Simulation summary

Crystal; Symmetry; System; Method; Remark; Result; experiment
Al4GeSb2Te; I-42m; -; r²SCAN+rVV10; -; "r2SCAN phonon thermal conductivity in the a direction at 300 K from Boltzmann transport theory 28.81 W/m-K; r2SCAN lattice thermal conductivity κL in the b direction at 300 K from the phonon Boltzmann equation 28.81 W/m-K; lattice thermal conductivity along the c axis at 300 K (BTE, r2SCAN) 27.05 W/m-K; r2SCAN BTE mean free path Λ50 at 50% thermal conductivity accumulation at 300 K 329.2 nm; average LTC at 300 K excluding isotope scattering, from r2SCAN Boltzmann transport calculations 29.41 W/m-K; Γ_4ph/Γ_total of heat-carrying phonons at 300 K (r2SCAN, BTE) 11.5 %"; -
PdAg2S; Cmcm; -; Boltzmann equation in r²SCAN; -; ⟨Γ/ω⟩ (phonon BTE, r2SCAN, 300 K) 11.62 %; -
YMgGa3; I-4m2; spin-orbit: if heavy; r²SCAN with the coupling to phonons; -; r2SCAN electronic specific heat coefficient γ, including any spin-orbit correction 9.51 mJ/(mol K²); -
FeZn2; I4/mmm; double counting: fixed, bands: r2scan, kelvin: 600; r²SCAN+DMFT at 600 K with a fixed double counting, paramagnetic, with an assumed rate for phonons; -; DMFT resistivity at 600 K 121 μΩ cm; -
Y3Ge5; P-62c; -; r2SCAN; -; total magnetic moment per atom 0.00 μB/atom; -
MgHgTe2; I-42d; temperature: 300; Boltzmann equation in r²SCAN; -; "directionally averaged lattice contribution to the thermal conductivity at 300 K (DFT, r2SCAN) 0.791 W/m-K; minimum principal component of κph(300 K) from the BTE at the r²SCAN level 0.79 W/m-K; anisotropy factor κ_lat(max)/κ_lat(min) at T = 300 K from the BTE with the r2SCAN meta-GGA 1.01; ⟨Γ/ω⟩ (phonon BTE, r2SCAN, 300 K) 4.45 %; proportion of κL due to wave-like phonon tunnelling at 300 K (Boltzmann equation, r2SCAN) 10.43 %"; -
Hf3NbAl2C2; P3m1; -; PBEsol; -; total magnetic moment per atom 0.00 μB/atom; -
ordered MgSe0.75S0.25; R3m; (11-23) face; r2SCAN; -; specific surface energy 0.71 J/m²; -
Hf6Fe16Si7; Fm-3m; -; r2SCAN; -; total magnetic moment per atom 0.00 μB/atom; -
cubic SrVO3; -; -; r²SCAN, from the Fermi surface; -; directionally averaged Drude plasma energy 3.27 eV; SrVO3 (Pm-3m): plasma energy = 2.42 eV (film, Drude fit to infrared ellipsometry)
YZr4N4; I4/m; -; r2SCAN; -; "shear modulus 127 GPa; Young modulus 313 GPa"; -
SmCu2Ge2; I4/mmm; -; r2SCAN; -; ΔHf -0.58 eV atom⁻¹; -
Li4Ni3Mn(PO4)4; Pm; -; derived from displacements and Berry phases for the dielectric response (r²SCAN+U); -; frequency of the softest polar mode 173 cm-1; -
CuCrSnS4; P4122; -; r2SCAN; -; calculated energy band gap 1.07 eV; CuCrSnS4 (cubic, Fd-3m): band gap = 0.9 eV
TbCuAs2; P4/nmm; -; PBEsol; 4f moments left out; total magnetic moment per atom 0.00 μB/atom; -
Fe3Co7; C2/m; -; r²SCAN, from the optical spectrum; -; intraband plasma energy ħω_p 7.32 eV; -
ordered Mg0.75Cd0.25Se; Pmn2_1; (1 1 0) face; r2SCAN; -; specific surface energy 0.46 J/m²; -
Sr5Ag2O8; I4/mmm; temperature: 300; Boltzmann equation in the hybrid HSE06; -; "average lattice thermal conductivity at 300 K from the Boltzmann transport equation (HSE06) 4.02 W/m-K; smallest principal value of the HSE06 BTE lattice thermal conductivity tensor at 300 K 3.76 W/m-K; κL,max/κL,min at 300 K (HSE06, BTE) 1.20; average phonon linewidth as a percentage of frequency at 300 K from a BTE calculation at the HSE06 level 3.22 %; relative coherence contribution to the lattice thermal conductivity at 300 K (BTE, HSE06) 12.19 %"; -
Sr2HfO4; P4_2/ncm; -; an optimally tuned hybrid with spin-orbit coupling; -; calculated energy band gap 6.32 eV; -
Na2CuAs; Cmcm; -; r2SCAN; -; mean atomic volume 20.7 A^3/atom; -
AgCoF6; P-1; -; r2SCAN; -; ΔHf -1.67 eV atom⁻¹; -
In3SnI5; P212121; (011) surface; r²SCAN+rVV10; -; VBM depth below vacuum 5.35 eV; -
La5Pb3As; P6_3/mcm; -; r2SCAN; -; ΔHf -1.05 eV atom⁻¹; -
Na3TeF; Pm-3m; temperature: 900, bands: hse06, carriers: electrons, doping: 19; strained cells' stresses (r²SCAN+rVV10); -; longitudinal elastic constant supplied to AMSET 68 GPa; -